Simulation summary

DFT (PBEsol) run on In5Ga2As3P4 [No. 160] finished: bulk modulus = 64 GPa
DFT (r2SCAN) run on ordered Mg0.75Cd0.25O [No. 44] finished: hole mass (harmonic mean over directions) = 2.023 m_e
HSE06+D3(BJ) run on GeS2 [No. 14] finished: calculated smallest direct gap = 3.589 eV
AFQMC run on Li5PO [P4/mmm] finished: cohesive energy = 3.216 eV/atom
DFT (r2SCAN) run on Hf2N2S [No. 164] finished: volume = 14.1 Å³ per atom
optB88-vdW run on Ca3ZnO4 (calcium zinc oxide) [No. 65], uniaxial strain ∥ [001]: -2.4% finished: energy relative to the unstrained cell = 4.056 meV/atom, uniaxial stress, positive in tension = -4.198 GPa
HSE06+D3 run on CCl4 [No. 121] (remark: without LO-TO splitting) finished: highest zone-center phonon frequency = 769 cm⁻¹
hybrid DFT (HSE06) run on SrP (strontium phosphide) [No. 12] finished: calculated band gap = 0.00 eV
WC run on LaCu2Ge2 (lanthanum copper germanide) [No. 139] finished: density of states within about 0.2 eV of the Fermi level = 0.284 states/eV per atom
DFT (PBEsol) run on ZrNi2Si2 (zirconium nickel silicide) [No. 139], uniaxial strain ∥ [001]: +1.5% finished: volume = 13.5 Å³ per atom [experiment: unstrained ZrNi2Si2 (I4/mmm): volume 13.61 Å³/atom (diffraction)]
hybrid DFT (HSE06) run on W-Mo-Ru-Ir compound WMoRu5Ir [No. 38] finished: calculated band gap = 0.00 eV
Stillinger-Weber (force field) run on CdHgZn2Te4 (cadmium mercury zinc telluride) [No. 82] (remark: without LO-TO splitting) finished: highest zone-center phonon frequency = 264 cm⁻¹
r2SCAN+D3(BJ) run on SrLa2Te2F4 [No. 139] (remark: doubtful) finished: static dielectric constant = 14.8
DFT (PBEsol) run on In2Ge2Ga2Te3Se3 [No. 38] finished: mean distance from Se to its 5 nearest neighbours = 2.844 Å
DFT (PBEsol) run on β-NiAs2 finished: resistivity at 300 K = 16.2 μΩ cm
DFT (LDA) run on L10 FePt, at 12 gigapascals finished: density of states within about 0.2 eV of the Fermi level = 0.867 states/eV per atom, mean Fermi velocity = 4.136 10⁵ m/s, spin polarisation near the Fermi level = 2.26 %, largest spin moment on one atom = 2.598 μB [experiment: FePt (P4/mmm): ordered moment 2.8 μB (for Fe, by neutron diffraction, on a bulk sample)]
DFT (PBEsol) run on ordered In0.5Al0.5P [No. 115], (100) plane strained biaxially by -3% (remark: doubtful) finished: mean electronic relative permittivity = 9.496, long-wavelength refractive index (mean over directions) = 3.082 [experiment: In0.5Al0.5P (alloy, F-43m): refractive index 2.9251 (film, at 1735.21 nm, spectroscopic ellipsometry at 1.735 µm)]
PET-OMAD-S+D3(BJ) (machine-learned potential) run on H [No. 205], at 4 gigapascals finished: volume = 5.7 Å³ per atom
DFT (PBEsol) run on Ca6Al2C [C2/m] finished: density of states within about 0.2 eV of the Fermi level = 1.185 states/eV per atom
rVV10 run on VSnTaS6 (vanadium tin tantalum sulfide) [No. 156] finished: density of states within about 0.2 eV of the Fermi level = 0.408 states/eV per atom, spin polarisation near the Fermi level = 48.54 %, largest spin moment on one atom = 1.146 μB
DFT (r2SCAN) run on wurtzite CdSe [No. 186], (10-10) plane strained biaxially by +2% finished: volume = 29.4 Å³ per atom [experiment: unstrained CdSe (P63mc): volume 28.05 Å³/atom (diffraction)]
DFT (PBEsol) run on V-Mo-Al compound V4MoAl [No. 123] finished: formation energy = -0.12 eV per atom
DFT (PBEsol) run on MgHgSn2P4 (magnesium mercury tin phosphide) [No. 82], uniaxial strain ∥ [001]: -0.8% finished: volume = 24.8 Å³ per atom
TM run on Cs3PS3 [No. 160] finished: calculated band gap = 2.43 eV